DFT results

crystal; space group; method; result; measured
plutonium monosilicide; Pnma; HISS; magnetic moment per atom 2.89 μB per atom; saturation moment per atom 0.165 μB (saturation magnetisation)
Ga7AlTe8; P3m1; vdW-DF2; E_form -0.40 eV per atom; -